Computed values

We ran PET-MAD-S 1.6+D3(BJ) (machine-learned potential) on zinc silicon nitride (R3m) and found that its shear modulus (VRH average) is 100.6 GPa, its isotropic Young's modulus in the Voigt–Reuss–Hill (VRH) scheme is 257.0 GPa, its C11 is 356.0 GPa, its C12 is 115.3 GPa, its C13 is 99.91 GPa and its C33 is 387.3 GPa. When Co3CuNi2Rh2 (Fmm2) is calculated with PET-OMat-S (machine-learned potential), the shear modulus (VRH average) is 79.83 GPa, the isotropic Young's modulus in the Voigt–Reuss–Hill (VRH) scheme is 208.7 GPa, the maximum phonon frequency at Γ (simulation cell) is 297.6 cm^-1 and the ΔH_mix relative to RhCo2Ni (Pmm2) and RhCu2Ni (Pmm2) is 43.55 meV/atom. We ran SevenNet-0 (machine-learned potential) on Ag3Al4Ni (R-3m) and found that its shear modulus (VRH average) is 27.18 GPa, its isotropic Young's modulus in the Voigt–Reuss–Hill (VRH) scheme is 75.61 GPa, its C11 is 133.2 GPa, its C12 is 96.22 GPa, its C13 is 98.46 GPa and its C33 is 215.1 GPa. When Hf3MoN6WZr (R3) is calculated with SevenNet-0 (machine-learned potential), the shear modulus (VRH average) is 101.0 GPa, the isotropic Young's modulus in the Voigt–Reuss–Hill (VRH) scheme is 267.4 GPa, the C11 is 354.6 GPa, the C12 is 157.2 GPa, the C13 is 181.7 GPa and the C33 is 600.7 GPa. When HgZnSe2 (P3m1) is calculated with Stillinger-Weber (force field), the shear modulus (VRH average) is 22.50 GPa, the isotropic Young's modulus in the Voigt–Reuss–Hill (VRH) scheme is 59.87 GPa, the C11 is 100.4 GPa, the C12 is 47.17 GPa, the C13 is 38.56 GPa and the C33 is 84.46 GPa. When Ge6Pb2Si3Sn (P31m) is calculated with MACE-MPA-0+D3(BJ) (machine-learned potential), the shear modulus (VRH average) is 26.34 GPa, the isotropic Young's modulus in the Voigt–Reuss–Hill (VRH) scheme is 68.78 GPa, the C11 is 87.46 GPa, the C12 is 41.28 GPa, the C13 is 37.93 GPa and the C33 is 126.6 GPa. When L12 PtNi3 (Pm-3m) is calculated with PET-OMat-S (machine-learned potential), the shear modulus (VRH average) is 89.00 GPa, the isotropic Young's modulus in the Voigt–Reuss–Hill (VRH) scheme is 233.5 GPa, the C11 is 284.3 GPa, the C12 is 168.1 GPa, the C44 is 118.5 GPa and the polycrystalline Poisson's ratio ν (Hill average) is 0.312. When GeSiW (I4mm) is calculated with PET-MAD-S 1.6 (machine-learned potential), the shear modulus (VRH average) is 151.5 GPa, the isotropic Young's modulus in the Voigt–Reuss–Hill (VRH) scheme is 358.6 GPa, the C11 is 347.2 GPa, the C12 is 108.0 GPa, the C13 is 95.10 GPa and the C33 is 412.8 GPa. We ran PET-OMAD-S (machine-learned potential) on AlRu3Si2 (P-3m1) and found that its shear modulus (VRH average) is 110.8 GPa, its isotropic Young's modulus in the Voigt–Reuss–Hill (VRH) scheme is 286.9 GPa, its maximum phonon frequency at Γ (simulation cell) is 352.5 cm^-1, its ΔH_mix relative to RuAl (Pm-3m) and RuSi (Pm-3m) is -69.90 meV/atom, its polycrystalline Poisson's ratio ν (Hill average) is 0.295 and its polycrystalline P-wave velocity is 6.663 km s⁻¹. When GeMg2N4Si (Pc) is calculated with MACE-MPA-0 (machine-learned potential), the shear modulus (VRH average) is 90.91 GPa and the isotropic Young's modulus in the Voigt–Reuss–Hill (VRH) scheme is 228.3 GPa. We ran PET-OMat-S (machine-learned potential) on C6Ti5V (C2/m) and found that its shear modulus (VRH average) is 175.8 GPa, its isotropic Young's modulus in the Voigt–Reuss–Hill (VRH) scheme is 428.5 GPa, its polycrystalline Poisson's ratio ν (Hill average) is 0.218, its polycrystalline P-wave velocity is 9.854 km s⁻¹, its transverse sound velocity v_t of the polycrystalline aggregate is 5.914 km s⁻¹ and its Debye temperature Θ_D from the average sound velocity is 904.9 K. We ran PET-OMat-S (machine-learned potential) on Al4GaInN8Y2 (C2/m) and found that its shear modulus (VRH average) is 108.8 GPa, its isotropic Young's modulus in the Voigt–Reuss–Hill (VRH) scheme is 273.5 GPa, its maximum phonon frequency at Γ (simulation cell) is 660.1 cm^-1, its ΔH_mix relative to YAl2InN4 (P2/m) and YAl2GaN4 (P2/m) is 5.658 meV/atom, its polycrystalline Poisson's ratio ν (Hill average) is 0.257 and its polycrystalline P-wave velocity is 7.699 km s⁻¹. We ran PET-MAD-S 1.6 (machine-learned potential) on Cd4TeSe3 (P-43m) and found that its shear modulus (VRH average) is 14.31 GPa, its isotropic Young's modulus in the Voigt–Reuss–Hill (VRH) scheme is 38.76 GPa, its maximum phonon frequency at Γ (simulation cell) is 169.8 cm^-1, its ΔH_mix relative to CdTe (F-43m) and CdSe (F-43m) is 10.98 meV/atom, its polycrystalline Poisson's ratio ν (Hill average) is 0.354 and its polycrystalline P-wave velocity is 3.379 km s⁻¹. When Al4GaInN6 (Cm) is calculated with DFT (r2SCAN), the shear modulus (VRH average) is 109.5 GPa, the isotropic Young's modulus in the Voigt–Reuss–Hill (VRH) scheme is 276.4 GPa, the ΔH_mix relative to GaAl2N3 (Cmc21) and InAl2N3 (Cmc21) is 13.18 meV/atom, the polycrystalline Poisson's ratio ν (Hill average) is 0.263, the empirically estimated Vickers hardness is 16.53 GPa and the polycrystalline P-wave velocity is 8.604 km s⁻¹. Measurements on Pd (Fm-3m) find a shear modulus of 43 GPa (polycrystal, coarse-grained, fully dense), a Young's modulus of 121 GPa, a C11 of 227.1 GPa (single crystal, 300 K), a C12 of 176 GPa (single crystal, 300 K), a C44 of 71.7 GPa (at room temperature, on a single crystal) and a Poisson's ratio of 0.39 (fcc). We ran PW91 on fcc palladium and found that its shear modulus (VRH average) is 35.97 GPa, its isotropic Young's modulus in the Voigt–Reuss–Hill (VRH) scheme is 100.7 GPa, its C11 is 189.4 GPa, its C12 is 157.1 GPa, its C44 is 60.89 GPa and its polycrystalline Poisson's ratio ν (Hill average) is 0.400. When HfMoO5 (Pmc21) is calculated with DFT-PBEsol, the shear modulus (VRH average) is 12.95 GPa, the isotropic Young's modulus in the Voigt–Reuss–Hill (VRH) scheme is 32.74 GPa, the maximum phonon frequency at Γ (simulation cell) is 999.3 cm^-1, the polycrystalline Poisson's ratio ν (Hill average) is 0.264, the polycrystalline P-wave velocity is 2.892 km s⁻¹ and the transverse sound velocity v_t of the polycrystalline aggregate is 1.638 km s⁻¹.